With DD-RSH-CAM, we obtain for CuPt-ordered AlGaAs2 (at 1.5 gigapascals) a calculated smallest direct gap of 1.896 eV.
With r2SCAN+rVV10, we obtain for orthorhombic IrTi5 in Cmmm a density of states within about 0.2 eV of the Fermi level of 1.220 states/eV per atom.
Calculations on CaMg2P2O8 in P-3 with PBEsol yield a mean electron effective mass of 0.50 m_e.
With HSE06, we obtain for trigonal In2Cu3Ni in P-3m1 (ε_biax = +2.4% in the (10-10) plane) (remark: doubtful) an energy relative to the unstrained cell of 5.243 meV/atom.
With HSE06, we obtain for tetragonal AlPd2Pt in I4/mcm a volume of 14.5 Å³/atom.
With MACE-MPA-0 (machine-learned potential), we obtain for ZrIr2Zn in P4/mmm a shear modulus (Hill average) of 95.00 GPa, a Young's modulus (Hill average) of 249.0 GPa, an elastic constant C11 of 325.8 GPa, an elastic constant C12 of 158.6 GPa, an elastic constant C13 of 180.5 GPa and an elastic constant C33 of 279.8 GPa.
Calculations on trigonal PtSn2S3Se3 in P3m1 (-1.2% [0001] uniaxial strain) with HSE06+D3(BJ) yield a volume of 21.3 Å³/atom.
With PBEsol, we obtain for rhombohedral Mg2Cd2S3Te in R3m a lowest optical phonon at the zone centre (negative if imaginary) of 25.40 cm⁻¹, a mean lattice thermal conductivity at 300 K of 4.068 W/(m K), a lattice thermal conductivity across the c axis at 300 K of 5.292 W/(m K) and a mean lattice thermal conductivity at 300 K with a single isotope of each element of 4.170 W/(m K).
Calculations on hexagonal W2Ta3N5 in P-6m2 with SevenNet-0 (machine-learned potential) yield a lowest optical phonon at the zone centre (negative if imaginary) of 48.73 cm⁻¹.
Calculations on monoclinic ZnMgO2 in C2/m (-2% [010] uniaxial strain) with r2SCAN yield a volume of 9.4 Å³/atom.
With PBEsol, we obtain for rhombohedral SnMgTe2 in R-3m (at 0.5 gigapascals) a density of states within about 0.2 eV of the Fermi level of 0.029 states/eV per atom.
With r2SCAN+D3(BJ), we obtain for BSeCl in Amm2 (remark: without LO-TO splitting) a highest zone-center phonon frequency of 989 cm-1.
With MS2, we obtain for tetragonal In2ScYN4 in P4mm (ε_biax = -1% in the (001) plane) a calculated band gap of 0.90 eV.
Experimentally, unstrained IrNb3 (Pm-3n) has a volume of 16.92 Å³/atom (diffraction). With HSE06, we obtain for A15 IrNb3 (ε_biax = +1% in the (001) plane) a volume of 17.1 Å³/atom.
With HSE06, we obtain for monoclinic BiLaRb2S4 in P2/m (at 4 gigapascals) a volume of 27.4 Å³/atom.
When unstrained MoMgN2 (P63/mmc) is measured, the volume is 9.68 Å³/atom (298 K, diffraction). Calculations on hexagonal MoMgN2 in P6_3/mmc (-1% [0001] uniaxial strain) with vdW-DF-C09 yield a volume of 9.6 Å³/atom.
With revTPSS, we obtain for cubic Al4SbAs3 in P-43m a mean electron effective mass of 0.18 m_e.
Calculations on tetragonal CaBa3Se4 in P4/mmm with r2SCAN+D3(BJ)-ATM yield a hole mass (harmonic mean over directions) of 0.523 m_e.
With MACE-MPA-0 (machine-learned potential), we obtain for cubic GeS2 (germanium disulfide) in Pa-3 (remark: doubtful: it includes the strain energy of another functional's geometry) an energy relative to the I-42d structure of 429.6 meV/atom.
Calculations on monoclinic Cd3MgSTe3 in Pm with evGW@r2SCAN yield a calculated band gap of 1.60 eV.
Calculations on rhombohedral CrTiC2 in R3m with r2SCAN+rVV10 yield a density of states within about 0.2 eV of the Fermi level of 0.070 states/eV per atom.
Calculations on monoclinic Ba2Sb2Se5 in P2_1/c with r2SCAN yield a hole mass (harmonic mean over directions) of 0.635 m_e.
Calculations on Sn2Si8GeC in Cm with PBEsol yield a shear modulus (Hill average) of 52.41 GPa, a Young's modulus (Hill average) of 130.8 GPa, a highest zone-centre vibration of the computed cell of 675.0 cm⁻¹, an energy of mixing from SnSi4C and SnSi4Ge in the P3m1 structure of 12.22 meV/atom, a Poisson's ratio (Hill average) of 0.248 and a Vickers hardness (empirical estimate) of 7.914 GPa.
Calculations on hexagonal CoSiN2 in P6_3/mmc with HSE06 (remark: without LO-TO splitting) yield a highest zone-center phonon frequency of 986 cm-1.
Calculations on orthorhombic Hg2Li2RbCsS4 in Cmm2 with vdW-DF3-opt2 yield a mean electron effective mass of 0.54 m_e.
Calculations on triclinic V2PdO6 in P-1 (constrained to the CuV2O6 lattice) with r2SCAN yield a lowest optical phonon at the zone centre (negative if imaginary) of 99.07 cm⁻¹.
With mBEEF, we obtain for hexagonal AlInPd2 in P6_3/mmc a calculated band gap of 0.00 eV.
Calculations on trigonal Sr2SF2 in P-3m1 with PET-MAD-S 1.6+D3(BJ) (machine-learned potential) yield a lowest optical phonon at the zone centre (negative if imaginary) of 104.7 cm⁻¹, a mean lattice thermal conductivity at 300 K of 7.050 W/(m K), a lattice thermal conductivity across the c axis at 300 K of 7.037 W/(m K), a lattice thermal conductivity along the c axis at 300 K of 7.074 W/(m K) and a mean lattice thermal conductivity at 300 K with a single isotope of each element of 7.075 W/(m K).
Calculations on tetragonal Ni4Se3O in I-42m with r2SCAN yield a volume of 15.7 Å³/atom.
Calculations on trigonal PtCoCaO6 in P312 with HSE06 (remark: doubtful: the run may have ended in a false, metastable or unconverged electronic or spin state) yield a calculated band gap of 0.00 eV.
With r2SCAN, we obtain for cubic Sc3MgN in Pm-3m (remark: without LO-TO splitting) a highest zone-center phonon frequency of 398 cm-1.
Calculations on cubic RhAsSe in P2_13 (at 5 gigapascals) with r2SCAN+D3(BJ) (remark: without LO-TO splitting) yield a highest zone-center phonon frequency of 296 cm-1.